Calculated properties

Experimentally, PdTe (P63/mmc) has a band gap of 0 eV (a metal, no gap). Calculations on kotulskite (PdTe) with HSE03 yield a calculated band gap of 0.0 eV.
Calculations on the (11-20) surface plane of tungsten titanium vanadium carbide (WTi$_2$VC$_4$) (space group R3m) (film 4.5 angstroms in thickness) with PBEsol yield a calculated band gap of 0.0 eV.
Calculations on Y$_8$Bi$_2$TeS$_5$ (space group Immm) with r²SCAN yield a D(E) averaged from about 0.4 eV below to about 0.4 eV above E$_F$ of 0.396 states/eV per atom and an alloy formation enthalpy from the Cmmm parent compounds Y$_4$BiTe$_3$ and Y$_4$BiS$_3$ of 72.75 meV per atom.
With r²SCAN, we obtain for a neutral I_Br center in Cs2PdI2Br4 (space group I4/mmm, No. 139) (36 atoms/cell) a mean outward relaxation of the nearest neighbours around the defect of 0.030 angstrom and a largest displacement magnitude among host-lattice atoms of 0.109 angstrom.
Calculations on a Ge-on-Sb substitution in BiSbAs$_2$ (space group R3m) (1/7 substitution) with r²SCAN (remark: doubtful: it includes the strain energy of another functional's geometry) yield a substitution energy of 0.2 eV.
With BEEF-vdW, we obtain for the (0 0 1) surface plane of lanthanum platinum germanide (La$_3$Pt$_4$Ge$_2$) (space group C2/m) (film 16.5 angstroms in thickness) (remark: doubtful: it includes the strain energy of another functional's geometry) a specific surface energy of 0.9 J m-2.
Calculations on the (1 0 0) surface plane of UAsTe (space group P4/nmm) (film 6.1 angstroms in thickness) with SCAN+rVV10 (remark: doubtful: the cells may be in different spin or electronic states, so their differences needn't come from the stated change) yield a D(E) averaged from about 0.2 eV below to about 0.2 eV above E$_F$ of 0.765 states/eV per atom and a degree of spin polarisation around E$_F$ of 93.25 %.
Calculations on CoPt4Ni4 (space group I4/mmm) with LDA (VWN) yield a net spin moment of 0.6 μB per atom.
Calculations on a neutral Li-on-Nb antisite in LiBa3Nb2O9 (space group P-3m1) (30-atom cell) with HSE03 yield a D(E) averaged from about 0.4 eV below to about 0.4 eV above E$_F$ of 0.650 states/eV per atom.
With MACE-MPA-0 (machine-learned potential), we obtain for LaCoB2 (space group Cc) a bulk modulus K of 130 GPa.
Calculations on the (11-20) surface of Ba2AuP (space group R-3m) (13.9 Å film) with HSE06 yield an ionisation energy of 3.5 eV.
With rVV10, we obtain for Te$_4$As$_3$PS$_2$ (space group Cm) an average distance between As and its 6 nearest neighbours of 2.824 angstrom and an average distance between P and its 6 nearest neighbours of 2.852 angstrom.
Calculations on the (110) surface of HfZr2Ag (space group P4/mmm) (8.9 Å film) with r²SCAN yield an average nearest-neighbor distance of 2.968 angstrom, a film thickness t from the outermost nuclear positions of 6.692 angstrom and a minimum nearest-neighbour distance of 2.925 angstrom.
Calculations on the (1 0 0) surface plane of Ca-Pt-Al compound CaPtAl (space group Pnma) (film 14.2 angstroms in thickness) with HSE06 yield a workfunction of 4.1 eV.
Calculations on the (010) surface of CdHg2SeTe2 (space group Cmc21) (11.7 Å film) with r²SCAN+D4 yield an ionisation energy of 5.4 eV.
With BLYP, we obtain for the Mg-Cd-Au compound Mg$_9$CdAu$_6$ (space group P-31m) (dopants far apart) a D(E) averaged from about 0.4 eV below to about 0.4 eV above E$_F$ of 0.323 states/eV per atom.